Simulation summary

We ran DFT (PBEsol) on Mg4Se3O (Pm-3m) (remark: doubtful: the cell and its end members may not have kept one structure) and found that its MgO–MgSe mixing energy (Fm-3m endmembers as reference) is 344.6 meV atom⁻¹. We ran DFT (PBEsol) on a neutral vacancy on the oxygen sublattice (V_O) (next to 2 Ta) in K3Ta2PbO9 (P-3m1) (calculated in a cell of 30 atoms) and found that its density of states within about 0.4 eV of the Fermi energy is 0.001 states/eV per atom. When Cs2CdI4 (P21/m) is calculated with DFT (r2SCAN), the computed width of the largest electronic gap close to EF is 3.398 eV and the computed HOMO-LUMO energy gap ΔEHL is 3.398 eV. We ran DFT (LDA) on a (110)-oriented surface of In2PBi (I-42d) (film thickness 6.7 Å) and found that its CBM depth below vacuum is 4.7 eV. When a (010)-oriented surface of NpPt (Cmcm) (film thickness 10.3 Å) is calculated with rMS-RPBEl, the density of states within about 0.2 eV of the Fermi energy is 3.393 states/eV per atom, the spin polarisation in the vicinity of the Fermi level is 81.60 % and the max. atomic spin moment ms is 3.829 μ_B. When a neutral vacancy on the ruthenium sublattice (V_Ru) in Ta2Ru (Cmcm) (36-atom simulation cell, Ru-rich chemical potentials) is calculated with r²SCAN+SOC (remark: doubtful: it includes the strain energy of another functional's geometry), the formation enthalpy is 2.6 eV. When a (100)-oriented surface of CaPdGa2Ge (I4mm) (film thickness 8.2 Å) is calculated with DFT (LDA), the work function Φ is 3.9 eV. We ran DFT (r2SCAN) on Sc3Ag3Te4Se2 (C2/m) and found that its computed E_gap is 0.6 eV. When a bismuth-for-tantalum substitution (Bi_Ta) (next to 6 S) in TaWS3Se (P1) (substituted fraction x = 1/4) is calculated with HISS, the density of states within about 0.4 eV of the Fermi energy is 0.252 states/eV per atom. When a vanadium-for-tantalum substitution in a sheet of TaW2S4Se2 (substituted fraction x = 1/5) is calculated with TM (remark: doubtful), the net spin magnetization integrated over the cell is 1.327 μ_B. When a (100)-oriented surface of SnSi4C2Ge3 (Imm2) (film thickness 7.0 Å) is calculated with DFT (r2SCAN), the computed E_gap is 0.3 eV. When the (11-20) surface of Ba2AgCu (R3m) (9.2 Å film) is calculated with DFT (PBEsol), the surface energy γ is 0.6 J m-2. We ran vdW-DF-C09 on Pd6Pt2In (Immm) and found that its density of states within about 0.4 eV of the Fermi energy is 1.080 states/eV per atom. When a silicon-for-tellurium substitution (Si_Te) in hexagonal GaTe (P63/mmc) (25% Si doping) is calculated with DSH, the computed width of the largest electronic gap close to EF is 0.516 eV and the computed HOMO-LUMO energy gap ΔEHL is 0.516 eV. When GaTe (P63/mmc) is measured, the smallest direct gap is 1.45 eV (film, optical transmission). When HfTi3Zn8 (P3m1) is calculated with DFT (PBEsol), the density of states within about 0.4 eV of the Fermi energy is 0.707 states/eV per atom, the spin polarisation in the vicinity of the Fermi level is -10.85 % and the max. atomic spin moment ms is 1.066 μ_B. When CdZn5S5Te (P3m1) is calculated with EV93, the computed width of the largest electronic gap close to EF is 0.735 eV and the computed HOMO-LUMO energy gap ΔEHL is 0.735 eV. When MgZn3O4 (Cc) is calculated with GW (G0W0@r²SCAN), the computed width of the largest electronic gap close to EF is 3.233 eV and the computed HOMO-LUMO energy gap ΔEHL is 3.233 eV. When Mg0.25Zn0.75O (alloy, wurtzite, P63mc) is measured, the band gap is 3.8 eV (film, 300 K, optical absorption). When a neutral O vacancy (site 2 of 4) in Ti3GeO8 (P2) (24-atom cell) is calculated with DFT (r2SCAN), the computed width of the largest electronic gap close to EF is 1.633 eV and the computed HOMO-LUMO energy gap ΔEHL is 1.633 eV. We ran DFT (r2SCAN) on CaLa2Ni2 (Cmmm) and found that its density of states within about 0.2 eV of the Fermi energy is 0.859 states/eV per atom. We ran HISS on a (001)-oriented surface of V10Mn (C2/m) (film thickness 9.7 Å) and found that its work function Φ is 3.9 eV. We ran DFT (PBEsol) on a (10-10)-oriented surface of NbFe3Ga2 (P-3m1) (film thickness 10.7 Å) and found that its work function Φ is 4.1 eV. When Pt substituting for Rh in Ca2RhNiGe2 (P-4m2) (1 in 4) is calculated with DFT (PBEsol), the ΔE_sub is -0.1 eV. When a neutral hafnium-on-niobium antisite (Hf_Nb) (site 1 of 3) in Hf2Ti3Nb3C4 (P3m1) (48-atom supercell, elemental reference states) is calculated with r²SCAN+SOC (remark: doubtful: it includes the strain energy of another functional's geometry), the formation enthalpy is -0.3 eV. When a magnesium-for-gallium substitution (Mg_Ga) in In3GaSb4 (P-4m2) (substituted fraction x = 1/4) is calculated with hybrid DFT (HSE06), the computed width of the largest electronic gap close to EF is 0.386 eV and the computed HOMO-LUMO energy gap ΔEHL is 0.000 eV.